Calculated properties

Task: estimate the PBEsol result for B1 magnesium oxide.
Answer: hole effective mass mh* harmonically averaged over directions 0.843 mₑ, Hill-averaged shear modulus GH 125.0 GPa, VRH-averaged elastic modulus E 296.5 GPa, c11 292.0 GPa and c12 90.36 GPa
Experiment gives MgO (Fm-3m) a shear modulus of 130.2 GPa (experimental value quoted from Sinogeikin and Bass), a Young's modulus of 320 GPa (cubic), a C11 of 297.08 GPa (single crystal, 298 K) and a C12 of 96.5 GPa (rock salt, single crystal, 293 K).

Q: What does PBE give for sphalerite (zinc sulphide) (under biaxial strain of +0.8% in the (001) plane)?
A: The hole effective mass mh* harmonically averaged over directions is 0.370 mₑ.
In experiments on unstrained ZnS (zincblende, F-43m), the hole mass is 0.59 m_e (300 K).

Q: What does PBEsol give for ordered Ge0.75Si0.25 (P-4m2, tetragonal) (remark: doubtful: the gap is so narrow that the bands may be inverted)?
A: The hole effective mass mh* harmonically averaged over directions is 0.085 mₑ.

Task: estimate the PBE result for ScInN2 (P3m1) (remark: doubtful).
Answer: hole effective mass mh* harmonically averaged over directions 0.555 mₑ

Q: What does LAK give for ordered Sc0.5Ga0.5N (R-3m, rhombohedral)?
A: The hole effective mass mh* harmonically averaged over directions is 0.683 mₑ.

Task: estimate the PBEsol result for PbCdSe2 (R-3m, rhombohedral) (remark: doubtful: the gap is so narrow that the bands may be inverted).
Answer: hole effective mass mh* harmonically averaged over directions 0.411 mₑ

Task: estimate the r2SCAN+D4 result for B2PSb (R3m, rhombohedral) (-3% uniaxial deformation along [0001]).
Answer: hole effective mass mh* harmonically averaged over directions 0.238 mₑ, energy difference ΔE with respect to the unstrained lattice 14.11 meV per atom and uniaxial stress (tension positive) -10.33 GPa

Task: estimate the r2SCAN+D3(BJ) result for ordered AlSb0.25As0.75 (I-42m, tetragonal).
Answer: hole effective mass mh* harmonically averaged over directions 0.251 mₑ

Task: estimate the PBE+D3 result for ordered AlP0.5Sb0.5 (P-4m2, tetragonal).
Answer: hole effective mass mh* harmonically averaged over directions 0.236 mₑ

Q: What does PBEsol give for InAlN2 (R3m)?
A: The hole effective mass mh* harmonically averaged over directions is 0.332 mₑ.

Task: estimate the LDA result for CdSnS2 (P-4m2, tetragonal).
Answer: hole effective mass mh* harmonically averaged over directions 0.773 mₑ

Task: estimate the PW91 result for ordered Mg0.5Zn0.5S0.5Se0.5 (Pmm2, orthorhombic).
Answer: hole effective mass mh* harmonically averaged over directions 0.440 mₑ

Q: What does PBEsol+D3 give for ordered In0.25Al0.75P (P-4m2, tetragonal) (constrained to the InGa3P4 lattice)?
A: The hole effective mass mh* harmonically averaged over directions is 0.308 mₑ.

Q: What does PBE give for MgZn2Se2Te (P3m1, trigonal) (constrained to the CdZn2Se2Te lattice)?
A: The hole effective mass mh* harmonically averaged over directions is 0.248 mₑ.

Task: estimate the TASK result for AgNCO (R3m, rhombohedral) (remark: doubtful).
Answer: hole effective mass mh* harmonically averaged over directions 1.336 mₑ

Task: estimate the PBEsol result for magnesium telluride (Cmc2_1, orthorhombic).
Answer: hole effective mass mh* harmonically averaged over directions 0.444 mₑ, Hill-averaged shear modulus GH 11.14 GPa, VRH-averaged elastic modulus E 30.34 GPa, VRH Poisson's ratio 0.361, polycrystalline longitudinal elastic wave velocity vl 3.686 km/s and polycrystalline shear wave velocity 1.718 km/s